When CaZn₂ [Fd3̄m] is calculated with HSE12s, the theoretical band gap is 0.0 eV. We ran DFT-HSE06 on Ta₄CoSi [I422] (+1.6% uniaxial strain along [110], other dimensions held) and found that its theoretical band gap is 0.0 eV. We ran optB86b-vdW on ordered SrS₀.₅Se₀.₅ [P4/mmm] (-2.25% biaxial strain in the (110) plane) and found that its theoretical band gap is 2.1 eV. We ran r2SCANh on Sr₆Ca₂N₄Se [R3m] and found that its theoretical band gap is 0.9 eV. When RbPtO₆Cl [P312] (+0.5% uniaxial strain along [0001]) is calculated with r2SCAN0+SOC, the theoretical band gap is 4.4 eV. We ran DFT-r2SCAN on BeCdSe2 [C2] and found that its theoretical band gap is 2.0 eV. We ran DFT-PBEsol on CaGeSeO₆ [P312] and found that its theoretical band gap is 2.9 eV. When ordered GaP₀.₈Sb₀.₂ [R3m] (on the lattice of In5P4Sb) is calculated with HISS, the theoretical band gap is 0.0 eV. We ran DFT (LDA) on zinc indium selenide [P4̄2m] (-1% biaxial strain in the (001) plane) and found that its theoretical band gap is 0.9 eV. Experimentally, unstrained ZnIn2Se4 (defect chalcopyrite, I-4) has a band gap of 1.82 eV (photoelectric). We ran HISS+SOC on palladium cobaltate [R3̄m] (on the lattice of RhPdO2) and found that its theoretical band gap is 0.0 eV. When unstrained CoPdO2 (R-3m) is measured, the band gap is 0 eV (a metal, no gap). When FeCo₄Zn₃ [P4/mmm] is calculated with HSE12s, the theoretical band gap is 0.0 eV. When LiSr2CuO4 [P4/mmm] is calculated with DFT-HSE06, the theoretical band gap is 1.6 eV. When Ir₅Pt [Cmmm] (+2% biaxial strain in the (001) plane) is calculated with HSE12s, the theoretical band gap is 0.0 eV. We ran DFT (LDA) on PtZn₂Ga [P6₃/mmc] and found that its theoretical band gap is 0.0 eV. When Bi₂Te₂O₇ [C2/m] is calculated with DFT-HSE06, the theoretical band gap is 3.6 eV. We ran rev-vdW-DF2 on Ta₅V [Cmmm] and found that its theoretical band gap is 0.0 eV. When ordered Hf₀.₅Zr₀.₅O₂ [I4̄m2] (-0.75% biaxial strain in the (001) plane) is calculated with DFT-HSE06, the theoretical band gap is 5.8 eV. When SrCa5O6 [C2/m] is calculated with r2SCAN+rVV10, the theoretical band gap is 4.1 eV. We ran HSEsol on In₂GaP₂Sb [I4̄m2] (at 0.5 GPa) and found that its theoretical band gap is 0.7 eV. When AlGaN2 [P3m1] (1 + 1 superlattice) is calculated with GLLB-SC, the theoretical band gap is 4.6 eV. When HfO2 [P42/nmc] (-3% biaxial strain in the (110) plane) is calculated with DFT-HSE06, the theoretical band gap is 6.2 eV. In the lab, unstrained HfO2 (monoclinic, P21/c) shows a band gap of 5.7 eV. When BaIrRhO6 [P312] (-1% uniaxial strain along [0001]) is calculated with DFT-HSE06 (remark: doubtful), the theoretical band gap is 0.5 eV. When foordite (tin niobate) (-1.5% biaxial strain in the (001) plane) is calculated with DFT-HSE06, the theoretical band gap is 2.5 eV. Experimentally, unstrained SnNb2O6 (C2/c) has an optical gap of 2.33 eV (roughly, with about 2.45 eV in most powders from a flux, at an unstated temperature, by diffuse reflectance). When ordered HgSn₀.₅Si₀.₅Sb₂ [I4̄] is calculated with DFT (LDA), the theoretical band gap is 0.0 eV.